Simulation summary

At the r2SCANh level, Mg3Zn2O5 (space group C2/m) shows a calculated band gap of 4.26 eV. At the HISS+SOC level, BaPbSO<sub>6</sub> (space group P312, #149) shows a minimum optical phonon frequency ω<sub>min</sub> at the Γ point (imaginary modes negative) of 92.97 cm-1. According to GLLB-SC, CdZnSe<sub>2</sub> (space group R3m, #160) (-1% biaxial strain parallel to (0001)) has a calculated band gap of 1.48 eV. When unstrained CdZnSe2 (alloy, F-43m) is measured, the band gap is 2.1 eV (experimental value quoted from Adachi's 2009 compilation). According to revTPSS, SbTe<sub>5</sub> (space group P2/m, #10) (+2% biaxial strain parallel to (001)) has a calculated band gap of 0.00 eV. According to DD-PBE0, RbMgInCl<sub>6</sub> (space group P312, #149) (keeping the RbMgBiCl<sub>6</sub> lattice) has a calculated band gap of 7.15 eV. According to r2SCAN, In<sub>3</sub>Ga<sub>2</sub>AsP<sub>4</sub> (space group Imm2, #44) (remark: without LO-TO splitting) has a highest-frequency Γ mode without LO–TO splitting of 354 cm-1. At the r2SCAN+SOC level, δ-Pd<sub>2</sub>Al<sub>3</sub> (space group P-3m1, #164) (pressure: 1.5 GPa) shows an electronic DOS in a window of about ±0.2 eV centered on the Fermi energy of 0.214 states/eV per atom. According to M05-2X, LiCdInSe<sub>3</sub> (space group Cm, #8) ((001)-plane biaxial strain: +2.4%, cell clamped out of plane) has a calculated band gap of 4.20 eV. According to PBEsol, wurtzite GaP (+0.5% biaxial strain parallel to (11-20)) (remark: doubtful) has a static dielectric constant κ of 12.4. Measurements on unstrained GaP (zinc blende, F-43m) find a static permittivity of 11.11 (300 K). At the PBEsol level, TaNbZnNi (space group P4mm, #99) shows a θ<sub>D</sub>^el of 269.2 K. At the DD-RSH-CAM level, YScInN<sub>3</sub> (space group P3m1, #156) (-2.25% biaxial strain parallel to (10-10)) shows a calculated band gap of 2.29 eV. At the PBEsol level, Cu<sub>5</sub>InGe (space group P4/mmm, #123) shows a second-order elastic constant C<sub>33</sub> of 154.6 GPa, a second-order elastic constant C<sub>44</sub> of 54.78 GPa, a Hill-averaged Poisson ratio of 0.371, a polycrystalline longitudinal sound velocity of 4.503 km/s, a S-wave velocity of the polycrystalline material of 2.040 km/s and a θ<sub>D</sub>^el of 284.0 K.